With r²SCAN, we obtain for ScZrCu$_{6}$ in Pmm2 a volume of 14 Å³/atom.
Calculations on K$_{3}$Mn$_{2}$S$_{4}$ in C2/c with r²SCAN+rVV10 yield a volume of 25 Å³/atom.
With r²SCAN, we obtain for HfZr$_{2}$Pd$_{5}$ in Pbam a volume of 17 Å³/atom.
With r²SCAN, we obtain for LaMgCu$_{2}$Ga$_{2}$ in P$\bar{3}$m1 a volume of 19 Å³/atom.
With r²SCAN+rVV10, we obtain for AgTaTe4 in P-1 a volume of 26 Å³/atom.
Calculations on FeCuSn$_{4}$ in I4/mcm with r²SCAN yield a volume of 20 Å³/atom.
Calculations on La$_{2}$Ir$_{4}$ZnGe$_{3}$ in P$\bar{4}$m2 with r²SCAN yield a volume of 19 Å³/atom.
With r²SCAN+rVV10, we obtain for C11H8BrNO3 in P-1 a volume of 11 Å³/atom. In experiments on it, the volume is 11.15 Å³/atom (93 K, diffraction).
With r²SCAN, we obtain for LiBa2Si3 in Fddd a volume of 27 Å³/atom.
Calculations on TaNb$_{2}$ in Cmmm with r²SCAN yield a volume of 18 Å³/atom.
Calculations on Sr2Zn5In in Cmcm with r²SCAN yield a volume of 23 Å³/atom.
With r²SCAN, we obtain for Ir$_{3}$Pd in I4/mmm a volume of 14 Å³/atom.